Computed values

Task: estimate the DFT-PBE result for a (110) slab of niobium phosphide (NbP) (No. 109) (8.2 Å film).
Answer: work function φ 3.95 eV

Task: estimate the DFT-PBEsol result for the (010) orthorhombic platinum silicide surface (No. 62) (7.2 Å film).
Answer: work function φ 4.94 eV
In experiments on PtSi (Pnma), the work function is 4.97 eV.

Task: estimate the DFT-PBE result for the (110) Li1 Zn1 surface (No. 221) (4.3 Å film).
Answer: work function φ 2.98 eV

Task: estimate the DFT-r2SCAN result for a Sb substitutional on Te (Sb_Te) (next to 1 Ti and 2 V) in a sheet of Te4 Ti1 V1 (1 in 24).
Answer: work function φ 4.91 eV

Q: What does optB86b-vdW give for the (100) Ge2 Si2 Ta1 Ti1 surface (No. 5) (8.6 Å film)?
A: The work function φ is 4.51 eV.

Q: What does DFT-PBEsol give for the (001) surface of CoRu (Cmcm) (9.8 Å film)?
A: The work function φ is 5.16 eV.

Q: What does DFT (LDA) give for an atomically thin sheet of Hf1 Se6 Ta1 Zr1 (No. 8) (2 layers)?
A: The work function φ is 5.30 eV.

Task: estimate the DFT (LDA) result for the (010) Ge1 Ni2 Si1 surface (No. 26) (16.9 Å film).
Answer: work function φ 4.70 eV

Task: estimate the DFT-PBE result for a (10-10) thin film of Al3 Cu2 Ni1 (about 7 Å thick ({211} on the underlying cubic axes), with In for the outermost Al).
Answer: work function φ 4.32 eV

Task: estimate the DFT (LDA) result for Cl substituting for Te (6-fold site) in a sheet of GeIn2Te4 (6.25% Cl).
Answer: work function φ 5.06 eV

Task: estimate the optB86b-vdW result for the (11-20) Al3 Co1 Cu1 surface (No. 156) (6.1 Å film).
Answer: work function φ 4.79 eV

Q: What does DFT-PBE give for the (010) Al2 Co1 Pt2 surface (No. 44) (7.4 Å film)?
A: The work function φ is 4.74 eV.

Task: estimate the rev-vdW-DF2 result for an atomically thin sheet of GST124 (GeSb2Te4) (No. 160) (2 layers) (remark: doubtful).
Answer: work function φ 5.29 eV

Q: What does DFT-PBEsol give for the (100) Fe1 Ni2 Pd1 surface (No. 139) (7.3 Å film)?
A: The work function φ is 4.79 eV.

Q: What does DFT-PBEsol give for the (010) surface of Pd2SiGe (Pmc21) (18.5 Å film)?
A: The work function φ is 4.39 eV.

Q: What does revPBE give for the (100) Fe1 La1 Si1 surface (No. 129) (12.1 Å film) (remark: doubtful)?
A: The work function φ is 3.04 eV.
As measured, Fe1 La1 Si1 (P4/nmm) has a work function of 3.2 eV (powder).

Q: What does DFT-PBE give for the (010) As1 Nb1 P1 Ta1 surface (No. 44) (6.8 Å film)?
A: The work function φ is 4.66 eV.

Task: estimate the DFT-r2SCAN result for the (110) surface of CoCu2 (C2/m) (7.1 Å film).
Answer: work function φ 4.18 eV

Q: What does DFT-PBE give for the (11-20) surface of Ti4C3N (R-3m) (4.5 Å film)?
A: The work function φ is 3.74 eV.

Q: What does PW91 give for the (110) Ge1 Ni1 Pt1 Si1 surface (No. 26) (9.1 Å film)?
A: The work function φ is 4.79 eV.

Task: estimate the DFT-PBEsol result for the (110) Cd1 Co1 Ge1 Ni1 surface (No. 99) (6.0 Å film).
Answer: work function φ 4.59 eV

Q: What does DFT-PBEsol give for the (11-20) Hf1 N2 W1 surface (No. 187) (3.7 Å film)?
A: The work function φ is 2.97 eV.

Task: estimate the DFT-r2SCAN result for the (100) Ag2 Ni1 Sn1 surface (No. 31) (6.8 Å film).
Answer: work function φ 4.59 eV

Task: estimate the DFT-PBE result for the (100) surface of Ti2Mo2CN (I-4m2) (6.4 Å film).
Answer: work function φ 3.96 eV